DFT results

1. VIr (P4/mmm), on the lattice of VNi: HISS+SOC (remark: without LO-TO splitting) highest phonon wavenumber at q = 0 (without LO–TO splitting) 357 cm^-1
2. BeZn2CdS4 (P-42m): r²SCAN formation energy from the elements -0.97 eV atom⁻¹
3. Rb2AuCl (Fm-3m): HSE06 cell volume per atom 34.8 Å³/atom
4. zinc-blende BeSe (F-43m): LDA direction-averaged optical dielectric constant 6.134, zero-frequency electronic refractive index (directional average) 2.477, linear birefringence (e-ray index minus o-ray index) 0.000 [experiment: electronic permittivity = 6.1]
5. WVS3Te (P3m1): rVV10 formation energy from the elements -0.72 eV atom⁻¹
6. Ca4Pt2FeNiN2 (I4/mmm), +1.6% biaxial strain in the (001) plane: r²SCAN minimum optical phonon frequency ω_min at the Γ point (imaginary modes negative) 29.52 cm^-1
7. ordered AlP0.75As0.25 (No. 166): HSE06 (remark: without LO-TO splitting) highest phonon wavenumber at q = 0 (without LO–TO splitting) 388 cm^-1
8. RuHf2Zr (No. 99): optPBE-vdW density of states within about 0.2 eV of the Fermi energy 1.079 states/eV per atom, avg. Fermi velocity vF 3.455 10⁵ m/s
9. Pd2RbK3O4 (No. 8): PBEsol G_VRH 21.25 GPa, isotropic Young's modulus in the Voigt–Reuss–Hill (VRH) scheme 57.03 GPa, highest phonon frequency at q = 0 for the cell used in the calculation 528.6 cm^-1, excess enthalpy over a mechanical mixture of Immm Rb2PdO2 and Immm K2PdO2 4.060 meV atom⁻¹, VRH Poisson's ratio 0.342, polycrystalline longitudinal sound velocity 4.258 km/s
10. Ca4As2HBr (No. 166): r²SCAN (remark: doubtful: two programs disagree under PBEsol) linear birefringence (e-ray index minus o-ray index) -0.114
11. Zn2Pb2Se3Te (No. 6): HSE06 calculated bandgap 1.38 eV
12. InY5N6 (No. 10), biaxial ε∥ = +1.6%, (010) plane: evGW0@r2SCAN calculated smallest direct gap 1.218 eV
13. Ge3SiO8 (Cmmm): r²SCAN G_VRH 165.2 GPa, isotropic Young's modulus in the Voigt–Reuss–Hill (VRH) scheme 410.7 GPa, VRH Poisson's ratio 0.243, polycrystalline longitudinal sound velocity 9.169 km/s, speed of sound (shear waves, polycrystal) 5.343 km/s, θD^el 850.2 K
14. GaTiB (No. 187), biaxial ε∥ = -1%, (0001) plane: MACE-MPA-0 (machine-learned potential) (remark: without LO-TO splitting) highest phonon wavenumber at q = 0 (without LO–TO splitting) 659 cm^-1
15. ordered Sn1.5Si1.5Pb (No. 38), external pressure of 1 GPa: r2SCAN+rVV10+SOC density of states within about 0.2 eV of the Fermi energy 0.096 states/eV per atom
16. Al3Cu4 (No. 71): r²SCAN formation energy from the elements -0.18 eV atom⁻¹
17. GaSc2N3 (No. 156): PBEsol minimum optical phonon frequency ω_min at the Γ point (imaginary modes negative) 90.05 cm^-1
18. ordered Cs0.5Rb0.5H (No. 160): PBEsol formation energy from the elements -0.18 eV atom⁻¹
19. TiCsO6I (No. 149): r²SCAN cell volume per atom 17.5 Å³/atom
20. AlCa2AsO6 (No. 225): HSE06 calculated bandgap 4.08 eV
21. Al6AsP3Sb2 (No. 1): PBEsol minimum optical phonon frequency ω_min at the Γ point (imaginary modes negative) 65.26 cm^-1
22. InAlBaO4 (No. 173): PBEsol (remark: doubtful: the cell and its end members may not have kept one structure) excess enthalpy over a mechanical mixture of P6322 BaAl2O4 and P6322 BaIn2O4 0.727 meV atom⁻¹
23. L21 AlCo2V: LDA (VWN) net magnetization 0.46 μB per atom [experiment: saturation moment per atom = 0.412 μB (L2_1/B2, partial B2 disorder)]
24. NbS2 (P42/mnm), at 2.5 GPa: PBEsol cell volume per atom 19.4 Å³/atom